compound  space group  case  functional  remark  result  observed
greenockite (CdS)  -  substitutional Ni on the Cd site (NiCd), 1/18 substitution  r²SCAN  -  net spin magnetisation per cell 2 μ_B; max. atomic spin moment ms 1.416 μ_B  -
SrSnGeO5  C2/c  neutral O interstitial, 32-atom cell, from the pure elements  HSE  doubtful: it includes the strain energy of another functional's geometry  energy of formation 2.19 eV  -
InAl2As3  Pmn21  (100) surface, 6.2 Å film  GW (G0W0 from r2SCAN)  -  calculated smallest valence-to-conduction band gap at the same k-point 1.891 eV  -
zinc blende AsGa  F-43m, cubic  substitutional W on the Ga site (WGa), 1/16 substitution  r²SCAN  -  net spin magnetisation per cell 1 μ_B; max. atomic spin moment ms 0.700 μ_B  -
face-centered cubic Ir  -  substitutional Mo (MoIr), 1/27 substitution  vdW-DF-cx  doubtful: it includes the strain energy of another functional's geometry  substitution energy -1.59 eV  -
FH₂K₃  I4/mmm, tetragonal  neutral vacancy on the K sublattice (VK) (next to 4 F and 2 H), 30-atom cell, chemical potentials of the pure elements  mBEEF  doubtful: it includes the strain energy of another functional's geometry  energy of formation 3.50 eV  -
Ta8HfVB12  C2/m  -  OFR2  doubtful: it includes the strain energy of another functional's geometry  mixing enthalpy with respect to Cmmm Ta₄VB₆ and Cmmm Ta₄HfB₆ 6.900 meV/atom  -
CdGa₂In₃Zr₁₀  Fmm2, orthorhombic  -  r²SCAN  -  electronic density of states near the Fermi level (within about 0.4 eV) 1.050 states/eV per atom; mixing enthalpy with respect to I4/mcm Zr₅GaCd₂ and I4/mcm Zr₅GaIn₂ -0.187 meV/atom  -
AgCu₃Ti₂  P3m1, trigonal  -  EAM (force field)  -  atomic volume 15.1 A^3/atom  -
Co₃GaMg₂  R-3m, rhombohedral  neutral vacancy on the Co sublattice (VCo), supercell of 24 atoms  r²SCAN  -  avg. 1NN radial relaxation around the defect (+ outward, − inward) 0.011 Å; maximum atomic displacement in the host lattice 0.082 Å  -
Hf5ZrS2Se10  P1  -  HSE06+D3  -  mean nearest-neighbour (NN) distance of hafnium for a coordination number of 6 2.639 Å  -
h-GaTe  -  substitutional Sc on the Te site (ScTe), 1/16 substitution  rVV10  -  electronic density of states near the Fermi level (within about 0.4 eV) 0.225 states/eV per atom  -
Lu₂O₇Si₂  C2/m, monoclinic  -  DFT-LDA  -  calculated width of the largest electronic gap close to EF 4.508 eV; calculated highest occupied to lowest unoccupied eigenvalue gap 4.508 eV  optical gap = 7.15 eV (10 K, exciton peak in synchrotron VUV luminescence excitation)
(010) Hf₂Se₃ surface  P2₁/m, monoclinic  3.7-Å-thick slab  GGA-PBEsol  -  surface energy σ 0.71 J/m2  -
O₅Ti₄  I4/m, tetragonal  -  vdW-DF3-opt2  -  electronic density of states near the Fermi level (within about 0.4 eV) 0.505 states/eV per atom  -
La₂O  P4/mmm, tetragonal  neutral vacancy on the O sublattice (VO), La-rich limit, 24-atom supercell  MACE-MPA-0 (machine-learned potential)  -  energy of formation 0.56 eV  -